Computed values

PBE run on trigonal mercury telluride (P3221), biaxially strained by +0.5% in the (0001) plane finished: volume = 34.1 Å³ per atom [lab value: unstrained HgTe (F-43m): volume 33.50 Å³/atom (diffraction)]
CHGNet 0.3.0 (machine-learned potential) run on orthorhombic iron(III) niobate (Cmmm), biaxially strained by +1% in the (001) plane (remark: not the ground state) finished: energy relative to the unstrained cell = 1.965 meV/atom, mean in-plane stress, positive in tension = 2.694 GPa
HSE03 run on GeSb2Se4, sheet (remark: doubtful: the step to a band edge, which was taken from another method's bands, may not hold here) finished: computed band gap = 0.36 eV
SevenNet-0 (machine-learned potential) run on rhombohedral antimony, ε_biax = +2% in the (0001) plane, all other strains zero finished: lowest optical phonon at the zone centre (negative if imaginary) = 90.19 cm⁻¹
PBEsol run on orthorhombic iron monoboride (Pnma) finished: net magnetic moment = 0.56 μB per atom [lab value: saturation moment per atom 0.56 μB (FeB type, bulk magnetic measurements)]
r2SCAN run on cubic CaNbO3 (Pm-3m), under an applied pressure of 20 GPa finished: density of states within about 0.2 eV of the Fermi level = 0.211 states/eV per atom
vdW-DF2 run on monoclinic HfTiMo2C4 (C2/m), uniaxial strain ∥ [010]: -3%, transverse dimensions constant finished: computed band gap = 0.00 eV
HSE06 run on BaAl2HfO6 (P4/mmm) finished: computed band gap = 3.53 eV
LDA run on trigonal ordered In0.25Ga0.75Se (P3m1) finished: mean electron effective mass = 0.07 electron masses
PET-MAD-S 1.6 (machine-learned potential) run on trigonal Ge3S2Te (P-3m1) finished: shear modulus (Hill average) = 38.12 GPa, Young's modulus (Hill average) = 93.98 GPa, elastic constant C11 = 108.5 GPa, elastic constant C12 = 32.37 GPa, elastic constant C13 = 40.16 GPa, elastic constant C33 = 86.24 GPa
PBE run on CuAlI4, sheet, +0.5% biaxial strain in its plane finished: mean distance to the nearest neighbour = 2.785 Å, height between the outermost atoms = 3.326 Å, shortest distance from Al to its first shell of neighbours = 2.728 Å, longest distance from Al to its first shell of neighbours = 2.845 Å
PBEsol run on TiAl5 (P-3m1) finished: lattice constant a = 2.872 Å, lattice constant c = 27.29 Å, density = 3.113 g/cm³, mean distance to the nearest neighbour = 2.801 Å
PBE+U run on monoclinic Sr2FeAs2O8 (C2/m) finished: net magnetic moment = 0.00 μB per atom
PBE run on hexagonal rhodium aluminide (P-6m2) finished: density of states within about 0.2 eV of the Fermi level = 0.709 states/eV per atom, mean Fermi velocity = 4.988 10⁵ m/s
PBEsol run on InScSTe2, sheet, +2% biaxial strain in its plane finished: energy relative to the unstrained cell = 6.744 meV/atom, mean in-plane stress, positive in tension = 2.011 N/m
AM05 run on TaSnSe4, freestanding sheet finished: density of states within about 0.2 eV of the Fermi level = 0.440 states/eV per atom